According to HISS, Al2B3N4Sb (Imm2) has a computed electronic band gap of 0.00 eV.
At the PBEsol level, Ba2Zn (C2/m) shows a cell volume per atom of 40.0 Å³/atom.
At the DD-RSH-CAM level, InGa2AlP4 (P-42m) shows a computed minimum direct energy gap of 2.329 eV.
At the MS-PBEl level, K2Cd2OSe2 (C2/m) ((010) in-plane biaxial strain of +1.5%) shows a strain energy per atom of 1.713 meV/atom and an average in-plane normal stress (+ tensile, − compressive) of 0.746 GPa.
At the HSEsol level, NbTiRuC (P-6m2) shows a computed electronic band gap of 0.00 eV.
At the PBEsol level, MgIn2Se4 (I-42m) ((110) in-plane biaxial strain of -0.8%) shows a lowest optical phonon frequency at Γ (imaginary shown as negative) of 63.06 cm⁻¹.
At the LDA level, ReAg8 (I4/mmm) (constrained to the RePt8 lattice) shows a D(E) averaged from about 0.2 eV below to about 0.2 eV above EF of 0.772 states/eV per atom and a maximum local spin moment of 0.036 μB.
According to HISS, Cr3N (P-6m2) has a computed electronic band gap of 0.00 eV.
According to LDA+U, CdZrSeO6 (P312) has an elastic modulus C13 of 75.57 GPa, an elastic modulus C33 of 146.3 GPa, an elastic modulus C44 of 29.93 GPa, a Poisson's ratio (Voigt–Reuss–Hill average) of 0.350, a longitudinal acoustic velocity (polycrystalline average) of 5.761 km/s and a transverse acoustic velocity vT in polycrystalline form of 2.766 km/s.
According to PBEsol, ScZrSnN (P-3m1) has a cell volume per atom of 16.7 Å³/atom.
According to MACE-MPA-0 (machine-learned potential), AlIn2BNP3 (Cm) has a K0 of 66 GPa.
According to HISS+SOC, ZnO (R3m) has a computed electronic band gap of 3.41 eV. Measurements on ZnO (phase not stated) find a band gap of 3.37 eV (intrinsic ZnO).
According to MS0, TiCu2Al (Fm-3m) ((001) in-plane biaxial strain of +0.8%) has a D(E) averaged from about 0.2 eV below to about 0.2 eV above EF of 0.396 states/eV per atom, an average vF of 5.347 10⁵ m/s, a strain energy per atom of 0.264 meV/atom and an average in-plane normal stress (+ tensile, − compressive) of 0.922 GPa.
At the PBEsol level, BaTiNb2O8 (P-3m1) (-3% uniaxial strain along [11-20]) (remark: without LO-TO splitting) shows a highest optical phonon frequency at Γ of 959 cm⁻¹.
According to r2SCAN+D3(BJ)-ATM, 2H-CuAlO2 has a cell volume per atom of 9.8 Å³/atom. Measurements on it find a volume of 9.99 Å³/atom (diffraction).
According to HSE06, BaSbAs (Amm2) (at a pressure of 3 GPa) has a computed electronic band gap of 0.00 eV.
At the SOGGA11-X level, As2SSe2 (C2/m) shows a computed minimum direct energy gap of 2.796 eV.
At the PBEsol level, Hf5ZrGa2N2 (Amm2) (remark: without LO-TO splitting) shows a highest optical phonon frequency at Γ of 557 cm⁻¹.
According to r2SCAN+D3(BJ), HfTi2S5Se (P3m1) has a cell volume per atom of 20.7 Å³/atom.
According to PET-OMat-S (machine-learned potential), TiPd2Cu (I4/mmm) has a lowest optical phonon frequency at Γ (imaginary shown as negative) of 121.5 cm⁻¹.
According to PET-OMAD-S (machine-learned potential), TaRh (P4/mmm) has a cell volume per atom of 15.4 Å³/atom.
At the PBEsol level, Y2ScInN4 (Pmm2) (-2.4% uniaxial strain along [001]) shows a computed electronic band gap of 0.64 eV.
At the r2SCAN level, PbSnTe2 (R3m) (uniaxially strained by -1.2% along [1-100]) shows a computed electronic band gap of 0.51 eV.
According to vdW-DF3-opt1, NiAs-type TiAs has a D(E) averaged from about 0.2 eV below to about 0.2 eV above EF of 0.808 states/eV per atom and an average vF of 2.965 10⁵ m/s.